* hexagonal CdSe, +1.6% biaxial (0001) strain at constant perpendicular cell length: PW91 (remark: without LO-TO splitting) maximum zone-center phonon frequency (no LO-TO splitting) 176 cm^-1
* Sb2SeTe2, two-dimensional crystal, strained +2.4% along both in-plane axes: r²SCAN+D3(BJ) computed band gap E_g 0.85 eV
* tetragonal Al8Mn4Ti [I4/mmm]: PBE volume per atom 14.0 A^3/atom
* monoclinic HfSnSi2O8 [C2]: SevenNet-0 (machine-learned potential) (remark: without LO-TO splitting) maximum zone-center phonon frequency (no LO-TO splitting) 1104 cm^-1
* orthorhombic GaInHgTe4 [Aem2]: optB88-vdW volume per atom 34.8 A^3/atom
* trigonal Zn3Be2MgSe6 [P31m]: PET-OMat-S+D3(BJ) (machine-learned potential) elastic stiffness c44 26.20 GPa, Voigt-Reuss-Hill Poisson ratio ν_VRH 0.302, polycrystalline longitudinal elastic wave velocity v_l 4.723 km s⁻¹, polycrystalline transverse sound velocity 2.515 km s⁻¹, Debye temperature derived from elastic moduli 303.3 K
* trigonal SnSi2C3 [P3m1]: r²SCAN density of states N(E) averaged over approximately E_F ± 0.2 eV 0.144 states/eV per atom
* perovskite AlTi3C: AM05+SOC (remark: doubtful: it includes the strain energy of another functional's geometry) ΔH_f -0.63 eV atom⁻¹
* Pb2TiSnO6 [P4/mmm]: r²SCAN lattice parameter a 4.021 angstrom, lattice constant c 7.994 angstrom, density 8.697 g/cm3, ⟨d_NN⟩ 2.140 angstrom
* tetragonal NiSe [P42/mmc], uniaxial [001] strain of -3%: PBEsol lowest zone-centre optic mode frequency (negative when imaginary) 119.1 cm^-1
* trigonal Ru2Nb3Ta3C4 [P-3m1], uniaxial [1-100] strain of +1%: MACE-MPA-0 (machine-learned potential) volume per atom 13.2 A^3/atom
* orthorhombic Ir2GeSi [Pmn21], -3% uniaxial deformation along [100], cell otherwise fixed: PBEsol ⟨d_NN⟩ 2.437 angstrom, shortest Ge–X distance (X in the first shell) 2.460 angstrom, longest Ge–neighbour distance in the first coordination sphere 2.756 angstrom
* trigonal CdSiMoO6 [P312]: PBEsol lowest zone-centre optic mode frequency (negative when imaginary) -39.19 cm^-1, average high-frequency dielectric constant 5.442, n_∞ (orientational average) 2.333, Δn (n_e − n_o) -0.275
* orthorhombic GeSnO3 [Amm2]: PBE ΔH_f -1.23 eV atom⁻¹
* Ba2ScNbO6 [P4/mmm]: HSEsol computed band gap E_g 1.76 eV
* hexagonal ScRbSiO4 [P63]: PBE ΔH_f -2.90 eV atom⁻¹
* monoclinic SbAs7 [Pm], under biaxial strain of +1.5% in the (100) plane: PBE+D3 (remark: doubtful) density of states N(E) averaged over approximately E_F ± 0.2 eV 0.097 states/eV per atom
* trigonal Al2InSb3 [P3m1]: WC computed band gap E_g 0.62 eV
* rhombohedral MoHfNa2O6 [R3]: LDA (VWN) (remark: doubtful) conduction-band effective mass 0.57 m₀
* LiGaSSe [P3m1], +1% biaxial strain in the (0001) plane: PBE+D3(BJ) volume per atom 21.2 A^3/atom
* orthorhombic CuRb2Cl4 [Cmce], under biaxial strain of +1% in the (001) plane: SevenNet-0 (machine-learned potential) volume per atom 30.1 A^3/atom [experiment: unstrained CuRb2Cl4 (Cmce): volume = 28.70 Å³/atom (diffraction)]
* HfO2 [P3121], on the lattice of TiO2: PBE ⟨d_NN⟩ 1.950 angstrom, mean distance between the hafnium site and the 4 closest atoms 1.951 angstrom
* orthorhombic Pb3Si5 [Amm2]: PBEsol density of states N(E) averaged over approximately E_F ± 0.2 eV 0.270 states/eV per atom
* trigonal Ga4In4SSe7 [P3m1], under biaxial strain of -1.5% in the (0001) plane: r²SCAN+D3(BJ) conduction-band effective mass 0.17 m₀
* η2-CuAl, initial symmetry P-1: EAM (force field) volume per atom 13.4 A^3/atom [experiment: volume = 14.03 Å³/atom (diffraction)]
* rhombohedral VTaLi2O6 [R-3]: PET-OMAD-S (machine-learned potential) volume per atom 9.8 A^3/atom
* trigonal Mo3WSeTe7 [P3m1]: revPBE (remark: doubtful: it includes the strain energy of another functional's geometry) ΔH_f -0.24 eV atom⁻¹
* monoclinic Nb2TiWO8 [Pm], uniaxial [001] strain of +0.5%: PBEsol density of states N(E) averaged over approximately E_F ± 0.4 eV 0.471 states/eV per atom, strain energy 0.101 meV/atom, tension-positive uniaxial stress 0.705 GPa
* tetragonal Re2Nb [I4/mmm]: revTPSS volume per atom 15.6 A^3/atom
* alpha-NiS, uniaxial [1-100] strain of -1%: LDA (remark: doubtful) mean Fermi velocity ⟨v_F⟩ 3.560 10⁵ m/s
* monoclinic InCu2GaO4 [C2/m]: MACE-MPA-0 (machine-learned potential) volume per atom 12.9 A^3/atom
* rhombohedral Nb8C5 [R-3m]: SevenNet-l3i5 (machine-learned potential) (remark: without LO-TO splitting) maximum zone-center phonon frequency (no LO-TO splitting) 602 cm^-1